Simulation summary

ordered AlAs$_{0.5}$Sb$_{0.5}$ (Pmn2$_1$, no. 31), P = 3 GPa; HSE06; computed bandgap energy 1.38 eV
CuP$_2$Si (I$\bar{4}$2d, no. 122), fixed CuGeP$_2$ cell; HSE06; computed bandgap energy 0.00 eV
Sn2ZrS2Se4 (P-3m1); CAM-B3LYP; computed bandgap energy 3.60 eV
WPt2 (I4/mmm), on the lattice of TaPt2; HSE06; computed bandgap energy 0.00 eV
ordered InP$_{0.4}$As$_{0.6}$ (Cm, no. 8), P = 6 GPa; r2SCAN+rVV10; computed bandgap energy 0.90 eV [observed: InP0.4As0.6 (alloy, F-43m): band gap 0.79 eV (film, 77 K, photoluminescence)]
AsBi$_2$Y$_3$ (P$\bar{3}$m1, no. 164), fixed Y$_3$PBi$_2$ cell; LDA; computed bandgap energy 0.00 eV
layered α-AlLiO$_2$; PBEsol; computed bandgap energy 6.37 eV
CdHg2ZnS4 (Cm), -1% uniaxial strain along [100]; evGW@r2SCAN; computed bandgap energy 1.39 eV